C15 HfNi2 (space group Fd-3m)
functional: PBEsol
atomic volume: 13.2 Å³ per atom
lab value: volume 13.72 Å³/atom (diffraction)

ordered GaP₀.₅As₀.₅ (space group P3m1)
functional: PBE+D3(BJ)
atomic volume: 21.9 Å³ per atom

cubic perovskite CsCaF3 (space group Pm-3m)
functional: r2SCAN+D3(BJ)
atomic volume: 18.3 Å³ per atom

ordered Ga₂Se₁.₅Te₁.₅ (space group C2/m)
functional: rev-vdW-DF2
atomic volume: 24.4 Å³ per atom

Al₂CoRu (space group Fm3̄m)
functional: PBEsol
atomic volume: 12.4 Å³ per atom

perovskite-type Mn₄C
functional: SevenNet-l3i5 (machine-learned potential)
atomic volume: 10.7 Å³ per atom

ordered Ge₂.₅Si₀.₅N₄ (space group Pm), -1% uniaxial strain along [001]
functional: MACE-MPA-0 (machine-learned potential)
atomic volume: 12.3 Å³ per atom

Ir₂RuTiO₈ (space group Pmmm), -1% biaxial strain in the (001) plane
functional: PBE
atomic volume: 10.6 Å³ per atom

ordered GaAs₀.₈Sb₀.₂ (space group R3m)
functional: PBE
atomic volume: 25.0 Å³ per atom

GeF2 (space group Pnma), +3% biaxial strain in the (010) plane
functional: LDA
atomic volume: 14.8 Å³ per atom
lab value: unstrained GeF2 (P212121): volume 16.73 Å³/atom (diffraction)

GaNaTe₂ (space group P4/mmm)
functional: MACE-MPA-0 (machine-learned potential)
atomic volume: 28.4 Å³ per atom

AlN (space group F4̄3m)
functional: rev-vdW-DF2
atomic volume: 10.6 Å³ per atom
lab value: AlN (P63mc): volume 10.43 Å³/atom (diffraction)

NiW (space group R-3m)
functional: EAM (force field)
atomic volume: 14.4 Å³ per atom

VTiSiGe (space group Pmm2)
functional: PBE
atomic volume: 14.8 Å³ per atom

MgO (space group Pm-3n), -3% biaxial strain in the (001) plane
functional: PBE
atomic volume: 14.2 Å³ per atom
lab value: unstrained MgO (Fm-3m): volume 9.34 Å³/atom (296 K, diffraction)

Zn₄Cd₂PbSnTe₈ (space group Pm), -1.2% biaxial strain in the (010) plane
functional: PBE
atomic volume: 33.3 Å³ per atom

Ni₂Pd₂SiGe₃ (space group Pm), -1.5% uniaxial strain along [100]
functional: r2SCAN
atomic volume: 14.4 Å³ per atom

rocksalt CdTe (space group Fm3̄m), -1.5% biaxial strain in the (001) plane
functional: rSCAN
atomic volume: 27.8 Å³ per atom
lab value: unstrained CdTe (F-43m): volume 34.01 Å³/atom (diffraction)

4H-Cu (space group P63/mmc)
functional: LDA
atomic volume: 10.9 Å³ per atom
lab value: Cu (Fm-3m): volume 11.50 Å³/atom (diffraction)

Al4PAs3 (space group Amm2), +0.75% biaxial strain in the (001) plane
functional: GFN1-xTB (tight binding)
atomic volume: 21.7 Å³ per atom

NiCo₂Ir (space group P3m1)
functional: PBE
atomic volume: 12.1 Å³ per atom

B2 SbIn
functional: revPBE
atomic volume: 27.9 Å³ per atom
lab value: SbIn (F-43m): volume 34.12 Å³/atom (diffraction)

Cd₂SeSO₈ (space group Pm), +1% biaxial strain in the (001) plane
functional: PBE
atomic volume: 13.9 Å³ per atom

CrCuCs₄F₈ (space group I4/mcm)
functional: PBE+U
atomic volume: 20.6 Å³ per atom

ordered Sn₀.₂₅Si₀.₂₅Ge₀.₅ (space group P3m1), +1.5% uniaxial strain along [1-100]
functional: PBE
atomic volume: 26.1 Å³ per atom

WO₃ (space group Cmcm)
functional: LDA
atomic volume: 15.5 Å³ per atom
lab value: WO3 (P21/c): volume 13.24 Å³/atom (diffraction)

MoW₂C₃ (space group P6̄m2), +1% uniaxial strain along [11-20]
functional: PBE
atomic volume: 10.5 Å³ per atom

Sn₂ZnNi (space group P3̄m1), -3% biaxial strain in the (0001) plane
functional: SevenNet-l3i5 (machine-learned potential)
atomic volume: 19.2 Å³ per atom

Cs2PbO3 (space group Cmcm), +2% biaxial strain in the (001) plane
functional: PBEsol
atomic volume: 22.8 Å³ per atom

CdPbH₄ (space group P4/mmm)
functional: PET-MAD-S 1.6 (machine-learned potential)
atomic volume: 12.3 Å³ per atom

Sc₂YN₃ (space group P3̄m1), -1% biaxial strain in the (10-10) plane
functional: PBEsol
atomic volume: 12.0 Å³ per atom

FeRuBi₂O₆ (space group Pmm2)
functional: PBEsol
remark: doubtful
atomic volume: 13.0 Å³ per atom